[Boltzmann equation in the hybrid HSE06] La2S5Zr in Pnma, No. 62, temperature: 300: mean phonon thermal conductivity at room temperature from Boltzmann transport with the HSE06 hybrid functional = 2.20 W/m-K, lowest principal lattice thermal conductivity (LTC) at room temperature from an HSE06 phonon BTE calculation = 1.68 W/m-K, lattice thermal conductivity anisotropy ratio κ_max/κ_min at room temperature (BTE, HSE06) = 1.61, average phonon linewidth-to-frequency ratio at room temperature from the Boltzmann transport equation with HSE06 = 1.95 %, relative coherence contribution to the lattice thermal conductivity at room temperature (BTE, HSE06) = 12.85 %
[r2SCAN+rVV10] Ga4Se7Sr in Pmn21, No. 31: r2SCAN Boltzmann-transport lattice thermal conductivity κl along the best-conducting direction at room temperature = 1.22 W/m-K
[Meep, on r2SCAN with the gap of HSE06] calcite-type BFeO3, gap: HSE06, wavelength: 221, period: 114, width: 34, height: 172: wire-grid polarizer extinction ratio at 221 nm = 36.2 dB, transmission of the wire grid at 221 nm = 28 %
[r2SCANh] GaO3Rb3 in C2/m, No. 12: volume = 19.9 Å^3/atom
[r2SCAN meta-GGA] Mg2Cd3TeS4 in Cmc21: E_form = -1.08 eV per atom
[r2SCAN meta-GGA] Ca4O6Pd in R-3c, No. 167: density = 4.33 g/cm^3, E_hull (compound itself excluded from the hull) = -2 meV atom⁻¹, atomization energy per atom = 5.22 eV per atom
[r2SCAN+rVV10] LaHBr2 in P63/mmc: E_form = -1.83 eV per atom
[r2SCAN meta-GGA] EuAl2S4 in Cccm: volume = 23.0 Å^3/atom
[Boltzmann equation in the hybrid HSE06, with Sn's mass set to 28.1] N3PSn in P21, No. 4, temperature: 300, mass of: Sn, mass: 28.1: coherence fraction κC/κL at room temperature (HSE06 phonon BTE, one element's mass changed) = 0.85 %, HSE06-BTE ratio of four-phonon to total scattering for heat-conducting modes at room temperature, with the mass of one atomic species altered = 9.3 %, 50% heat accumulation mean free path Λ50 at room temperature from the Boltzmann transport equation (HSE06, mass substitution on one element) = 136.6 nm, lattice thermal conductivity along the a axis at room temperature from the Boltzmann transport equation using HSE06, with the mass of one element altered = 19.51 W/m-K, κph,b (300 K, HSE06 BTE, modified mass for one atomic species) = 24.32 W/m-K, c-axis κL at room temperature (HSE06, phonon BTE, one element's mass modified) = 19.73 W/m-K
[HSE06 hybrid DFT] HfO3Rb2 in Cmcm, No. 63: calculated energy gap = 5.05 eV
[r2SCAN meta-GGA] GeHo2MgO6 in P21/c, No. 14 (remark: 4f moments left out): total magnetic moment per atom = 0.00 μB per atom
[r2SCAN meta-GGA] Co4Mn3Si in I4/mmm, No. 139: density = 7.96 g/cm^3, E_hull (compound itself excluded from the hull) = 40 meV atom⁻¹, atomization energy per atom = 4.46 eV per atom, N(EF) = 0.54 per eV per atom
[Boltzmann equation in PET-MAD, on a structure that the potential relaxed and DFT didn't] MgN2Si in Pna21, No. 33, temperature: 300: mean lattice thermal conductivity κL at room temperature (BTE, machine learning potential) = 48.49 W/m-K, largest principal value of the lattice thermal conductivity tensor at room temperature (machine learning interatomic potential, phonon BTE) = 49.80 W/m-K, lattice thermal conductivity along the least conductive direction at room temperature (BTE, machine-learned potential) = 46.35 W/m-K, κL,max/κL,min at room temperature (MLIP, BTE) = 1.07, average lattice thermal conductivity without isotope scattering at room temperature from the Boltzmann transport equation with a machine-learned interatomic potential = 50.54 W/m-K, average phonon linewidth-to-frequency ratio at room temperature from the Boltzmann transport equation with a machine-learned interatomic potential = 0.47 %
[r2SCAN+rVV10] Sb3Sn in Im-3m, No. 229: K0 = 62 GPa
[r2SCAN meta-GGA] C4OsSc3 in Immm, No. 71: K0 = 203 GPa
[r2SCAN+rVV10] ordered Mg0.5Hg0.5Se in I-42d, No. 122: volume = 27.4 Å^3/atom
[DD-RSH-CAM with spin-orbit coupling] LaO4Y in Cm, No. 8: calculated DD-RSH-CAM Eg(min. direct) − Eg(fundamental) = 0.00 eV
[r2SCAN+rVV10] KSmS2 in R-3m, (10-14) surface: E_surf = 0.54 J/m^2
[r2SCAN+rVV10] InLa3Se6 in Cmc21, No. 36: density = 5.56 g/cm^3, E_hull (compound itself excluded from the hull) = 27 meV atom⁻¹, atomization energy per atom = 5.07 eV per atom
[r2SCANh] Lu2MoO6 in C2/c, No. 15: calculated minimum vertical gap between the valence and conduction bands = 2.99 eV, calculated energy gap including spin-orbit interaction = 2.96 eV, density = 8.24 g/cm^3, E_hull (compound itself excluded from the hull) = -30 meV atom⁻¹
[r2SCAN+rVV10] HgS3Zn2 in Cmc21, No. 36: density = 5.59 g/cm^3, E_hull (compound itself excluded from the hull) = 17 meV atom⁻¹, atomization energy per atom = 2.94 eV per atom
[r2SCAN+D4] Cl2La2Se(0001) slab in R-3m, No. 166: WF = 3.76 eV
[r2SCAN, for the best-conducting or the mean polarisation] BSTa2 in P63/mmc, No. 194 (remark: above a zero of ε1 at 1.00 eV that is too damped to count): lowest plasmon resonance energy (max-conductivity or avg. polarization) = 22.40 eV
[optB86b-vdW] 6H-CSi: E_form = -0.27 eV per atom; vs experiment: formation enthalpy -65.2 kJ/mol (6H, 298 K)
[first-order quasi-harmonic phonons in HSE06 (with r2SCAN's k-mesh correction)] triclinic La2O9W2: quasi-harmonic atomic volume at room temperature (HSE06) = 13.68 Å^3/atom, fraction of the positive contribution to thermal expansion canceled by modes with negative Grüneisen parameters at room temperature (HSE06) = 6 %; vs experiment: volume 13.37 Å³/atom (293 K, diffraction)
[r2SCAN+U] spinel CoFe2O4 in Fd-3m: thermal-conductivity-weighted median phonon mean free path Λ50 at room temperature (Boltzmann transport, r2SCAN with Hubbard U) = 164.3 nm, four-phonon contribution to the total scattering rate of heat-carrying phonons at room temperature (BTE, r2SCAN+U) = 4.7 %, increase in κL for isotopically pure versus natural material at room temperature in r2SCAN+U = 0.22 %
[r2SCAN meta-GGA] Re2V13 in P-1, No. 2: K0 = 196 GPa
[r2SCAN meta-GGA] CoNiY6 in Pmc21, No. 26: E_form = -0.12 eV per atom
[r2SCAN meta-GGA] ordered Mg0.5Cd0.5Te in I-42d, No. 122: volume = 34.5 Å^3/atom
[HSE06 hybrid DFT] O9Sc4Sr3 in R3, No. 146: calculated energy gap = 5.13 eV
[r2SCAN meta-GGA] PbS2Ta in P63/mmc, No. 194: spectral bandwidth of optical hyperbolicity = 0.31 eV, metric chroma (C*) = 1, color coordinate L* = 67.1, red–green coordinate a* = 0.00, b* (yellowness/blueness) = -1, smallest eigenvalue of the plasma frequency tensor = 2.90 eV
[r2SCANh] alpha-N3Rb in I4/mcm, No. 140: total magnetic moment per atom = 0.00 μB per atom